First-principles data

[vdW-DF-C09] AlNiMnW (space group F-43m): density of states within about 0.2 eV of the Fermi level = 1.162 states/eV per atom, mean Fermi velocity = 2.500 10⁵ m/s
[r²SCAN] Cd4SeTe3 (space group Cmmm): density of states within about 0.2 eV of the Fermi level = 0.403 states/eV per atom
[GFN1-xTB (tight binding)] SnAg7 (space group Fm-3m), +1.5% (111) biaxial strain: energy relative to the unstrained cell = 4.548 meV/atom, mean in-plane stress, positive in tension = 2.521 GPa
[rVV10] HfPt2S3Se3 (space group P3m1): bulk modulus = 47 GPa
[rVV10] CuSeO3 (space group P-1) (remark: not the ground state): largest spin moment on one atom = 0.590 μB; vs expt.: CuSeO3 (monoclinic, P21/c): ordered moment 0.73 μB (for Cu, 1.5 K, neutron diffraction)
[HSE] HfZr2SiC4 (space group P3m1), -0.75% biaxial strain in the (11-20) plane: calculated band gap = 1.38 eV
[GGA-PBEsol] IrHfLiSi (space group F-43m) (remark: without LO-TO splitting): highest zone-center phonon = 424 cm⁻¹
[MACE-MPA-0+D3(BJ) (machine-learned potential)] ThLiNSe (space group R-3m): lowest optical phonon at the zone centre (negative if imaginary) = 82.47 cm⁻¹
[GGA-PBEsol] CsHF (space group C2/m): lowest optical phonon at the zone centre (negative if imaginary) = 36.39 cm⁻¹, mean electronic relative permittivity = 2.211, long-wavelength refractive index (mean over directions) = 1.487
[PET-OMAD-S (machine-learned potential)] Al4SbBi3 (space group P-43m): lowest optical phonon at the zone centre (negative if imaginary) = 44.37 cm⁻¹
[r²SCAN] PtCoF6 (space group R-3), -0.8% (10-10) biaxial strain: magnetic moment = 0.38 μB per atom
[r²SCAN] Co4As3PSeS3 (space group R3): electron effective mass = 3.83 electron masses
[PET-OMat-S (machine-learned potential)] Al2B6N5P3 (space group P3m1): formation energy = -0.53 eV per atom
[PET-OMAD-S (machine-learned potential)] AlZrTa (space group Cmme): shear modulus (Hill average) = 29.63 GPa, Young's modulus (Hill average) = 81.55 GPa, Poisson's ratio (Hill average) = 0.376, longitudinal speed of sound in a polycrystal = 4.089 km/s, transverse speed of sound in a polycrystal = 1.822 km/s, elastic Debye temperature = 231.2 K
[WC] Mn2CoSn (space group F-43m) (remark: doubtful: the run may have ended in a false, metastable or unconverged electronic or spin state): spin polarisation near the Fermi level = -59.05 %, largest spin moment on one atom = 3.198 μB
[PET-OMAD-S (machine-learned potential)] InGaAlBAs4 (space group I-4): elastic constant C44 = 50.37 GPa, Poisson's ratio (Hill average) = 0.276, Vickers hardness (empirical estimate) = 5.901 GPa, longitudinal speed of sound in a polycrystal = 4.985 km/s, transverse speed of sound in a polycrystal = 2.772 km/s, elastic Debye temperature = 331.5 K
[PET-MAD-S 1.6 (machine-learned potential)] Fr2RbK3H6 (space group Cm): transverse speed of sound in a polycrystal = 1.679 km/s, elastic Debye temperature = 183.6 K
[r²SCAN] Ni2PdTiGe2 (space group P4mm): density = 8.338 g/cm³, mean distance to the nearest neighbour = 2.436 Å, lattice constant a = 3.658 Å, lattice constant c = 6.206 Å, mean distance from the Ti site to its 9 nearest neighbours = 2.691 Å
[r2SCAN+D3(BJ)-ATM] Rb2TeO4 (space group I-42m): static dielectric constant = 4.2
[PET-OMat-S+D3(BJ) (machine-learned potential)] ordered In0.5Ga0.5Te (space group P3m1) (remark: without LO-TO splitting): highest zone-center phonon = 240 cm⁻¹
[GGA-PBEsol] Mo4Nb (space group R-3m): volume = 15.7 Å³ per atom
[HSE] CsLaTi2O6 (space group C2/m): volume = 17.4 Å³ per atom
[PET-MAD-S 1.6 (machine-learned potential)] Al2ZnCdLa (space group I-4m2): volume = 21.3 Å³ per atom
[PET-MAD-S 1.6 (machine-learned potential)] cubic InN: volume = 15.6 Å³ per atom; vs expt.: InN (P63mc): volume 15.39 Å³/atom (diffraction)
[SCAN] ordered VSi0.75Ge0.25S (space group I-42m) (remark: doubtful: it includes the strain energy of another functional's geometry): formation energy = -0.51 eV per atom
[HSE06+D3(BJ)] 2Ha-TaSe2, +2.25% shear, axes [1-100] and [0001]: density of states within about 0.2 eV of the Fermi level = 0.646 states/eV per atom, energy relative to the unstrained cell = 0.449 meV/atom, shear stress = 0.301 GPa
[GGA-PBEsol] Hf2Ir2BiSb (space group P-4m2): elastic constant C33 = 247.3 GPa, elastic constant C44 = 68.37 GPa, Poisson's ratio (Hill average) = 0.316, longitudinal speed of sound in a polycrystal = 4.215 km/s, transverse speed of sound in a polycrystal = 2.188 km/s, elastic Debye temperature = 263.9 K
[r²SCAN] TiSc2Te4 (space group Cmmm): volume = 28.0 Å³ per atom
[rVV10] 3R-NbSe2 (space group R3m), +0.5% biaxial strain in the (0001) plane: density of states within about 0.2 eV of the Fermi level = 1.012 states/eV per atom, mean Fermi velocity = 2.206 10⁵ m/s, energy relative to the unstrained cell = 0.656 meV/atom, mean in-plane stress, positive in tension = 0.843 GPa
[WC] Au5Pt (space group C2/m), at a pressure of 12 GPa: volume = 16.1 Å³ per atom
[GGA-PBEsol] AuK5P2 (space group R-3m): shear modulus (Hill average) = 9.12 GPa, Young's modulus (Hill average) = 24.03 GPa, elastic constant C11 = 38.60 GPa, elastic constant C12 = 19.05 GPa, elastic constant C13 = 6.63 GPa
[vdW-DF3-opt1] TlLi2I3 (space group P-4m2), at a pressure of 1 GPa: calculated smallest direct gap = 3.065 eV